| Crystal | Space group | Case | Functional | Remark | Highest phonon wavenumber at q = 0 (without LO–TO splitting) [cm^-1] | lab value |
|---|---|---|---|---|---|---|
| Zn2RuLa3 | No. 123 | under biaxial strain of -2.4% in the (001) plane, other dimensions fixed | hybrid DFT (HSE06) | without LO-TO splitting | 145 | - |
| GaCuV2 | No. 47 | - | DFT (r2SCAN) | without LO-TO splitting | 295 | - |
| AcSr2NaTe2Se2 | No. 10 | - | DFT (r2SCAN) | without LO-TO splitting | 174 | - |
| InCa2PN4 | No. 31 | - | DFT (r2SCAN) | without LO-TO splitting | 932 | - |
| GaAl4As4Bi | No. 119 | - | DFT (PBEsol) | without LO-TO splitting | 368 | - |
| B2NP | No. 115 | +2.4% equibiaxial strain in (110) | DFT (PBEsol) | without LO-TO splitting | 940 | - |
| white tin (Sn) | - | +1.5% [100] uniaxial strain, lateral dimensions fixed | SevenNet-l3i5 (machine-learned potential) | without LO-TO splitting | 101 | unstrained Sn (β-Sn, I41/amd): highest zone-centre phonon 132.5 cm⁻¹ (Γ5 mode, neutron scattering) |
| beta-Sn3N4 | P63/m | - | PET-MAD-S 1.6 (machine-learned potential) | without LO-TO splitting | 755 | - |
| V3Mo2 | R-3m | -1.5% uniaxial strain along [0001] | DFT (r2SCAN) | without LO-TO splitting | 278 | - |
| zinc-blende ZnTe | - | +0.75% equibiaxial strain in (111) | DFT (PBEsol) | without LO-TO splitting | 180 | unstrained ZnTe (zinc blende, F-43m): highest zone-centre phonon 177 cm⁻¹ (single crystal, 300 K, off-resonance Raman) |
| MnGa2S4 | I-4 | -1.5% biaxial strain in the (001) plane | hybrid DFT (HSE06) | without LO-TO splitting | 363 | - |
| β-Si3N4 | - | ε_[0001] = +2%, uniaxial | DFT (PBEsol) | without LO-TO splitting | 1023 | unstrained Si3N4 (beta, P63/m): highest zone-centre phonon 1045 cm⁻¹ (ceramic, 300 K, micro-Raman) |
| Pt3S2Se4 | P-3m1 | - | HSE06+D3(BJ) | doubtful: it relaxed to a cell whose proportions differ from the given one's by over 8%; without LO-TO splitting | 347 | - |
| Sc2As | No. 129 | - | DFT (PBEsol) | without LO-TO splitting | 299 | - |
| Ga4InP3As2 | No. 160 | at p = 1.5 GPa | DFT (PBEsol) | without LO-TO splitting | 382 | - |
| L12 Co3Ti | - | - | SOGGA | without LO-TO splitting | 305 | - |
| Ge3N4 | No. 159 | ε_[11-20] = +1.2%, uniaxial | DFT (r2SCAN) | without LO-TO splitting | 897 | unstrained Ge3N4 (Fd-3m): highest zone-centre phonon 854 cm⁻¹ (polycrystal, Raman) |
| Pb2AlFe4V | No. 166 | - | DFT (r2SCAN) | without LO-TO splitting | 279 | - |
| AuTi4SiC2 | No. 187 | - | DFT (PBEsol) | without LO-TO splitting | 643 | - |
| SnGeSi4 | P3m1 | at 2 GPa | DFT (r2SCAN) | without LO-TO splitting | 492 | - |
| SrTeF6 | No. 12 | - | hybrid DFT (HSE06) | without LO-TO splitting | 568 | - |
| Heusler TiCo2Sn | Fm-3m | - | MACE-MPA-0 (machine-learned potential) | without LO-TO splitting | 229 | - |
| AuAgRb2Te2 | No. 187 | in the K2AgAuTe2 lattice | DFT (r2SCAN) | without LO-TO splitting | 149 | - |
| In4SeS3 | Cm | -0.5% biaxial strain in the (100) plane | r²SCAN+D3(BJ) | without LO-TO splitting | 313 | - |